We ran PET-OMat-S (machine-learned potential) on RbRuS2 in C2/c (at 4.5 GPa) and found that its volume per atom is 23.6 Å³ per atom.
When PbSi7C3Ge5 in R3m is calculated with DFT (PBEsol), the volume per atom is 17.9 Å³ per atom.
When AlGeTaO6 in P42nm is calculated with DFT (PBEsol), the conduction-band effective mass is 0.71 mₑ.
When ReSnTeS2Se in Cm is calculated with DFT (r2SCAN), the volume per atom is 24.8 Å³ per atom.
We ran HSE06+BSE on α-cristobalite germanium(IV) oxide in P4_12_12 and found that its binding energy of the lowest Q = 0 exciton is 0.992 eV and its refractive index at 589 nm including excitonic effects is 1.744. In experiments on GeO2 (amorphous), the refractive index is 1.571.
We ran DFT (PBEsol) on KB2AsO6 in R-3 (on the lattice of KB2SbO6) and found that its elastic constant C33 is 39.40 GPa, its elastic constant C44 is 15.76 GPa and its Poisson's ratio νH in the Hill approximation is 0.171.
We ran DFT (r2SCAN) on LiCuVF6 in P312 (remark: doubtful) and found that its calculated bandgap is 0.00 eV.
When AgH2OCl in Pmma is calculated with DFT (r2SCAN), the median energy of optical transitions is 9.255 eV.
We ran DFT (r2SCAN) on Rb4Mg2SnSi in Amm2 (on the lattice of Cs4Mg2SnSi) and found that its calculated direct band gap is 0.390 eV.
When VWO5 in C2/c is calculated with DFT (PBEsol), the near-Fermi-level density of states (DOS, window half-width ≈ 0.4 eV) is 0.381 states/eV per atom.
We ran r2SCAN+rVV10 on SbInPAs in R3m and found that its near-Fermi-level density of states (DOS, window half-width ≈ 0.2 eV) is 0.133 states/eV per atom.
We ran PBEsol+DMFT on NiGe2 (nickel digermanide) in C2/m (under uniaxial strain of +1.5% in the [100] direction) and found that its maximum PM-phase persistent d-shell moment is 0.045 Bohr magnetons, its largest instantaneous d-electron local moment is 0.997 Bohr magnetons and its m*/m_band is 1.113.
We ran hybrid DFT (HSE06) on CdZnTe2 in P4/mmm and found that its near-Fermi-level density of states (DOS, window half-width ≈ 0.2 eV) is 0.359 states/eV per atom and its ⟨vF⟩ is 5.503 10⁵ m/s.
We ran DFT (PBEsol) on ZrPdGa in P6_3/mmc and found that its volume per atom is 16.6 Å³ per atom.
When TiCo7 in Fm-3m ((001) in-plane biaxial strain of -1.5%) is calculated with DFT (PBEsol), the near-Fermi-level density of states (DOS, window half-width ≈ 0.2 eV) is 1.248 states/eV per atom, the spin polarisation in the vicinity of the Fermi level is -44.15 %, the max. atomic spin moment ms is 1.349 Bohr magnetons, the E_MAE (easy axis > 0) is 0.022 meV per atom, the uniaxial magnetocrystalline anisotropy constant Ku (positive for easy axis) is 0.335 MJ/m³ and the M_orb for the most magnetic atomic species is 0.057 Bohr magnetons.
We ran DFT (PBEsol) on Co2OS in Pmmn (cell parameters taken from Mg2OS) and found that its near-Fermi-level density of states (DOS, window half-width ≈ 0.2 eV) is 1.368 states/eV per atom, its spin polarisation in the vicinity of the Fermi level is -62.84 % and its max. atomic spin moment ms is 1.981 Bohr magnetons.
We ran DFT (PBEsol) on MoRh5 in Cmmm and found that its Debye temperature ΘD from the average sound velocity is 510.9 K.
When ScGaInAlN4 in Pm is calculated with RPA@r2SCAN, the formation energy is -0.95 eV atom⁻¹.
When Fe3Co5 in Pmmm is calculated with DFT (r2SCAN), the net spin moment is 2.22 μB per atom.
When Mg2HgZnTe4 in Pm is calculated with DFT (PBEsol), the calculated bandgap is 0.62 eV.
When Gd3NbO7 in C2221 (+4.5% shear strain between [010] and [100]) is calculated with DFT (PBEsol), the max. atomic spin moment ms is 6.779 Bohr magnetons, the energy difference ΔE with respect to the unstrained lattice is 5.814 meV per atom and the shearing stress (τ) is 3.034 GPa.
We ran optB88-vdW on ordered In0.5Al0.5Se in R-3m and found that its lowest Γ-point phonon frequency excluding acoustic modes (imaginary reported as negative) is 37.87 1/cm.
When CClN in Pmmn is calculated with r2SCANh, the calculated direct band gap is 7.253 eV.
When TaMo2W3Al2 in C2 is calculated with PET-OMAD-S (machine-learned potential), the volume per atom is 15.4 Å³ per atom.
We ran evGW0@r2SCAN on Pb2SnS3 in Pmmn (+1% biaxial strain in (001), no Poisson relaxation) and found that its calculated bandgap is 1.22 eV.
We ran PET-MAD-S 1.6+D3(BJ) (machine-learned potential) on CAtN in R3m (remark: without LO-TO splitting) and found that its ω_max(Γ) is 2203 1/cm.
When ordered SrTe0.75S0.25 in Pm-3m (under uniaxial strain of -1% in the [001] direction) is calculated with PBE0, the calculated bandgap is 3.42 eV.
We ran DFT (PBEsol) on MgY2SiO6 in R-3 and found that its bulk modulus K is 174 GPa.
When C18H16S2 in P21/c (at 1.5 GPa) is calculated with r2SCAN+rVV10, the volume per atom is 8.8 Å³ per atom. In the lab, C18H16S2 (P21/c) at ambient pressure shows a volume of 10.58 Å³/atom (300 K, diffraction).
We ran AM05 on HfZrMo4O16 in C2 (+1% biaxial strain in the (001) plane) and found that its conduction-band effective mass is 1.59 mₑ.
When SrHfP2O8 in P-3m1 is calculated with DFT (PBEsol), the conduction-band effective mass is 0.65 mₑ.
We ran DFT (r2SCAN) on Cd2IrO4 in P2/m (cell parameters taken from Mn2IrO4) and found that its polycrystalline longitudinal elastic wave velocity vl is 5.218 km/s, its aggregate shear-wave velocity VS is 2.059 km/s and its Debye temperature ΘD from the average sound velocity is 311.1 K.